Task: estimate the Tersoff (force field) result for wurtzite Si0.5Ge0.5 (No. 186) (pressure: 1 GPa) (remark: without LO-TO splitting).
Answer: highest phonon wavenumber at q = 0 (without LO–TO splitting) 453 cm-1
When Si0.5Ge0.5 (diamond-type random alloy, Fd-3m) is measured, the highest zone-centre phonon is 490 cm⁻¹ (film, 300 K, Raman scattering).